DFT results

Calculations on C15 ZrMn$_{2}$ with PBEsol yield an incompressibility of 200 GPa. Experiment gives ZrMn2 (P63/mmc) a bulk modulus of 150 GPa (powder, high-pressure X-ray diffraction).
Calculations on ordered Si$_{0.5}$Ge$_{0.5}$ (I$\bar{4}$m2, no. 119) with PBE yield an incompressibility of 73 GPa.
With PET-MAD-S 1.6 (machine-learned potential), we obtain for ZnTe (P63/mmc) a ΔH$_{f}$ of -0.2 eV per atom. When ZnTe (F-43m) is measured, the formation enthalpy is -119.2 kJ/mol (experimental value from handbooks).
Calculations on MgCdSSe (P3m1, no. 156) with HSE06@PBE yield a calculated smallest valence-to-conduction band gap at the same k-point of 2.206 eV.
Calculations on MnCrGe$_{2}$ (Fm$\bar{3}$m, no. 225) with PBE yield a ΔH$_{f}$ of 0.1 eV per atom.
Calculations on GeHfO$_{4}$ (P6$_{3}$mc, no. 186) with HSE06@PBE yield a calculated E$_{gap}$ of 6.3 eV.
With PBE0@PBE, we obtain for rock salt ZnO (Fm$\bar{3}$m, no. 225) a calculated smallest valence-to-conduction band gap at the same k-point of 4.068 eV. In the lab, ZnO (P63mc) shows a band gap of 3.37 eV (300 K).
Calculations on a two-dimensional structure of GaTe with LDA yield a valence band maximum below the vacuum level of 5.5 eV.
With PBEsol, we obtain for In$_{2}$Ga$_{4}$As$_{5}$Sb (P3m1, no. 156) ([11$\bar{2}$0] axis strained uniaxially by -1%) an atomic volume of 25 A^3/atom.
Calculations on ZrNbSi2 (Pmmm) (at 10 GPa) with PBE yield an atomic volume of 16 A^3/atom.
With LDA, we obtain for Mg$_{6}$S$_{2}$Se$_{3}$Te (P3m1, no. 156) a static ε$_{r}$ of 7.
Calculations on AlCu (P4/mmm, no. 123) (under biaxial strain of -1% in the (110) plane) with PBEsol yield an atomic volume of 13 A^3/atom. As measured, unstrained AlCu (C2/m) has a volume of 14.03 Å³/atom (diffraction).